* SrSnP<sub>2</sub>O<sub>8</sub> (C2/m): SevenNet-l3i5 (machine-learned potential) min. optical phonon freq. at Γ (imag. as negative) -28.63 cm^-1
* VMoIrCu (Pmmm): HSEsol min. optical phonon freq. at Γ (imag. as negative) 128.6 cm^-1
* Mg<sub>5</sub>STe<sub>4</sub> (Imm2): PBEsol static dielectric constant 8.0
* PdAgZnIn (F-43m): PET-OMAD-S (machine-learned potential) mean atomic volume 16.2 Å³ per atom
* ZrAg<sub>5</sub> (Cmmm), in the unit cell of ZrPd<sub>5</sub>: r²SCAN avg. NN distance r<sub>NN</sub> 2.782 Å, mean distance d<sub>avg</sub> of the 12 nearest atoms from the Ag site 2.809 Å
* TaS2 (R-3m), +6.75% shear strain between [11-20] and [1-100]: HSE06+D3(BJ) ⟨v<sub>F</sub>⟩ 6.871 10⁵ m/s, strain-induced change in total energy 20.42 meV atom⁻¹, shearing stress (τ) 4.957 GPa
* Ge<sub>4</sub>C (R3m): r²SCAN crystal density 5.459 g/cm^3, avg. NN distance r<sub>NN</sub> 2.183 Å, lattice parameter a 3.721 Å, c lattice constant 46.06 Å, mean distance d<sub>avg</sub> of the 4 nearest atoms from the C site 2.169 Å
* IrRh2Zn (I-4m2): SCAN+rVV10 DOS within ~0.2 eV of E<sub>F</sub> 0.597 states/eV per atom, ⟨v<sub>F</sub>⟩ 4.231 10⁵ m/s
* ScGa<sub>2</sub>AlN<sub>4</sub> (P3m1): SCAN reciprocal of the direction-averaged inverse hole effective mass 0.610 m0
* Cd<sub>3</sub>ZnS<sub>4</sub> (P-43m): Stillinger-Weber (force field) mean atomic volume 23.5 Å³ per atom
* ZrSnS<sub>4</sub> (P2/m): r2SCAN+D3(BJ) (remark: doubtful: the gap is so narrow that the bands may be inverted) reciprocal of the direction-averaged inverse hole effective mass 0.647 m0
* β-InSe (P63/mmc), +0.5% uniaxial strain along [11-20]: PET-OMAD-S+D3(BJ) (machine-learned potential) min. optical phonon freq. at Γ (imag. as negative) 20.93 cm^-1
* Ga<sub>5</sub>As<sub>4</sub>Sb (I-4m2): GFN1-xTB (tight binding) mean atomic volume 25.1 Å³ per atom
* Fr<sub>2</sub>RbH<sub>3</sub> (I4/mmm), (100)-plane biaxial strain: -1%: revTPSS strain-induced change in total energy 0.524 meV atom⁻¹, ⟨σ<sub>∥</sub>⟩ (tension positive) -0.227 GPa
* Ag<sub>2</sub>Au<sub>3</sub>Zn (P4/mmm): r²SCAN crystal density 14.37 g/cm^3, avg. NN distance r<sub>NN</sub> 2.815 Å, lattice parameter a 2.908 Å, c lattice constant 11.91 Å, d<sub>avg</sub> (Au site to first-shell neighbours) 2.912 Å
* Li3TaO4 (C2/m), -3% biaxial strain in the (001) plane: PBEsol mean atomic volume 8.9 Å³ per atom; vs measured: unstrained Li3TaO4 (C2/c): volume = 9.39 Å³/atom (diffraction)
* Mo<sub>3</sub>RhPt<sub>2</sub> (P4/mmm): PBEsol+SOC DOS within ~0.2 eV of E<sub>F</sub> 0.729 states/eV per atom
* Rb2V2Br3Cl3 (Pm): HSE03 (remark: not the ground state; doubtful) reciprocal of the direction-averaged inverse hole effective mass 3.235 m0, ΔE<sub>mix</sub> vs. P63/mmc RbVBr<sub>3</sub> and P63/mmc RbVCl<sub>3</sub> 2.639 meV atom⁻¹
* Zr<sub>2</sub>TaSiC<sub>4</sub> (P3m1): MACE-MPA-0 (machine-learned potential) elastic constant C<sub>44</sub> 31.37 GPa, ν<sub>VRH</sub> 0.386, longitudinal wave speed c<sub>L</sub> in a polycrystal 5.764 km/s, polycrystalline shear wave velocity 2.481 km/s, elastic Debye temperature θ<sub>D</sub> 342.4 K
* MgCd5 (P-62m): r²SCAN out-of-plane (c-axis) ρλ product 10.58 10⁻¹⁶ Ω m²
* rock-salt ScN (Fm-3m), +4.5% uniaxial strain along [111], other dimensions held: LDA (remark: without LO-TO splitting) top zone-centre optical mode 281 cm^-1; vs measured: ScN (Fm-3m): highest zone-centre phonon = 340.7 cm⁻¹ (film, spectroscopic ellipsometry)
* SrCuO6I (P312), +1.5% uniaxial strain along [1-100]: AM05 calculated band-gap energy 0.00 eV
* Sr<sub>2</sub>PtO<sub>4</sub> (Cmmm): r2SCAN+D3(BJ)-ATM m<sub>e</sub>* 1.61 m0
* Pt<sub>2</sub>CuAl (Fm-3m): PET-OMAD-S (machine-learned potential) (remark: without LO-TO splitting) top zone-centre optical mode 278 cm^-1